Simulation summary

r2SCAN+rVV10 predicts that rubidium hexachlorostannate (Fm-3m) has an E_form of -1.83 eV/atom. Experimentally, Rb2SnCl6 (Fm-3m) has a formation enthalpy of -1529 kJ/mol (powder, 298 K, solution calorimetry).
r2SCAN+rVV10 predicts that C13H12N4O4 (P21) has an E_form of -0.08 eV/atom.
r2SCAN gives Y2Pd2Pt4B (I4/mmm) an E_form of -1.02 eV/atom.
r2SCAN+rVV10 predicts that Ga4Sb3As (P-43m) has an E_form of -0.24 eV/atom.